Calculated properties

With DFT-PBEsol, we obtain for AgCdGaTe2Se in Cc, #9 ((100)-plane biaxial strain: +3%, cell clamped out of plane) (remark: doubtful: two programs disagree under PBEsol) a total energy per atom referenced to zero strain of 17.11 meV/atom.

Calculations on Cr2TiTe2Se2 in Cm, #8 with PBEsol+DMFT yield a largest lasting magnetic moment of any d shell in the paramagnetic regime of 3.677 μ_B and a maximum instantaneous local moment of a d shell of 3.854 μ_B.

Calculations on ZrPtSi in Pnma, #62 (-1% [001] uniaxial strain) with DFT-r2SCAN yield a total energy per atom referenced to zero strain of 1.538 meV/atom and a σ_uniaxial (tensile > 0) of -3.056 GPa.

Calculations on Al3PAs2 in I-4m2, #119 with DFT-HSE06 yield a calculated direct band gap of 2.537 eV and a harmonic mean of the directional hole effective masses of 0.284 m_0.

With SOGGA, we obtain for BeCu2GeS4 in I-4, #82 a formation energy of -0.53 eV atom⁻¹.

Calculations on CoAg2CuIn2 in P3m1, #156 with SevenNet-0 (machine-learned potential) yield a lowest zone-center optical phonon frequency (negative if imaginary) of 35.02 cm⁻¹.

Calculations on Ta6MoW4Co in Imm2, #44 with MACE-MPA-0 (machine-learned potential) yield a volume of 16.6 A^3/atom.

Calculations on Co4AgAl5 in P4/mmm, #123 with MACE-MPA-0 (machine-learned potential) yield a bulk modulus K of 162 GPa.

Calculations on PrMnSi in P4/nmm, #129 with DFT-r2SCAN (remark: 4f moments left out) yield a magnetization M of 0.61 Bohr magnetons per atom.

With rev-vdW-DF2, we obtain for TiMo2S6 in P-31m, #162 (keeping the TiSn2S6 lattice) a near-Fermi-level density of states (DOS, window half-width ≈ 0.2 eV) of 0.975 states/eV per atom, a spin polarization near the Fermi level of -18.06 % and a maximum atom-resolved spin moment of 0.423 μ_B.

Calculations on Cs3RuO4 in I4/mmm, #139 with DFT-r2SCAN yield a theoretical density of 5.116 g/cc, a mean nearest-neighbour distance of 2.315 angstrom, a cell length a of 6.838 angstrom, a c-axis lattice parameter of 7.826 angstrom and an average distance from the Ru site to its 4 nearest neighbors of 1.839 angstrom.

Calculations on Pb2SnMgTe4 in R-3m, #166 with DFT-PBEsol yield a harmonic mean of the directional hole effective masses of 0.120 m_0.

Calculations on LiCd2GaS4 in I-4, #82 ((001) biaxial strain, ε = +1.5%) with mBEEF yield a harmonic mean of the directional hole effective masses of 0.687 m_0.

With BEEF-vdW, we obtain for UPSe in P4/nmm, #129 a near-Fermi-level density of states (DOS, window half-width ≈ 0.2 eV) of 1.434 states/eV per atom, a spin polarization near the Fermi level of 87.28 % and a maximum atom-resolved spin moment of 2.323 μ_B. When it is measured, the ordered moment is 1.4 μB (ZrSiS type, for U).

With PET-OMAD-S (machine-learned potential), we obtain for InBi in P4/mmm, #123 (at a pressure of 2 GPa) (remark: doubtful: it relaxed to a cell whose proportions differ from the given one's by over 8%) a volume of 27.3 A^3/atom. Measurements on InBi (P4/nmm) at ambient pressure find a volume of 29.88 Å³/atom (diffraction).

With DFT (LDA), we obtain for C6H14O5 in C2, #5 (at a pressure of 3 GPa) a harmonic mean of the directional hole effective masses of 1.472 m_0.

Calculations on BeHg3S2Te2 in R3m, #160 with MACE-MPA-0 (machine-learned potential) yield a bulk modulus K of 46 GPa.

With MACE-MPA-0 (machine-learned potential), we obtain for CrRh2Sn in I4/mmm, #139 a volume of 15.4 A^3/atom.

With DFT-PBEsol, we obtain for D019 V3Sn a formation energy of -0.07 eV atom⁻¹. When V3Sn (cubic, Pm-3n) is measured, the formation enthalpy is -66.9 kJ/mol, or -0.173 eV/atom (298 K).

With MS2, we obtain for half-Heusler TiPtGe ((110) biaxial strain, ε = +1.2%) a calculated energy band gap of 0.99 eV.

Calculations on simple cubic As with rev-vdW-DF2 (remark: doubtful: the k-mesh, or the interpolation on it, may be too coarse) yield a spectral reflectance at 589 nm of 94.16 %, a refractive index n (λ = 589 nm) of 0.708, an optical extinction coefficient at a wavelength of 589 nm of 6.752, a refractive index n (λ = 193 nm) of 2.246 and an optical extinction coefficient at a wavelength of 193 nm of 0.989. When As (R-3m) is measured, the refractive index is 3.54 (at 589 nm).

With DFT-r2SCAN, we obtain for Ni7Sn in P-6m2 a near-Fermi-level density of states (DOS, window half-width ≈ 0.2 eV) of 1.220 states/eV per atom, a spin polarization near the Fermi level of -69.75 % and a maximum atom-resolved spin moment of 0.790 μ_B.

With optB88-vdW, we obtain for LaPo in Fm-3m, #225 a volume of 36.4 A^3/atom.

Calculations on FeN3O3Br in P6_3mc, #186 with HSE06+D3 (remark: doubtful) yield a harmonic mean of the directional hole effective masses of 4.765 m_0.